DFT results

1. NbMoS3Se (space group P3m1): r2SCAN+D3(BJ) mean atomic volume 19 Å³/atom
2. ordered Sc0.5Al0.5N (space group R-3m): PET-OMat-S+D3(BJ) (machine-learned potential) mean atomic volume 10 Å³/atom
3. SnGeSeTe (space group Cm): SevenNet-l3i5 (machine-learned potential) mean atomic volume 28 Å³/atom
4. B2 MgTl (space group Pm-3m), +1.5% biaxial strain in the (001) plane: AM05 mean atomic volume 24 Å³/atom [experimental value: unstrained MgTl (Pm-3m): volume = 23.88 Å³/atom (diffraction)]
5. ordered Ge1.5Si1.5N4 (space group P-6), +0.75% biaxial strain in the (0001) plane: PET-OMat-S+D3(BJ) (machine-learned potential) mean atomic volume 12 Å³/atom
6. Pb2ScNbO6 (space group P4/mmm): MACE-MPA-0 (machine-learned potential) mean atomic volume 14 Å³/atom
7. Hf3SnO8 (space group P-4m2): PBE mean atomic volume 12 Å³/atom
8. 2H-MoTe2 (space group P63/mmc), -1% uniaxial strain along [11-20]: r2SCAN+rVV10 mean atomic volume 26 Å³/atom [experimental value: unstrained MoTe2 (P63/mmc): volume = 24.96 Å³/atom (diffraction)]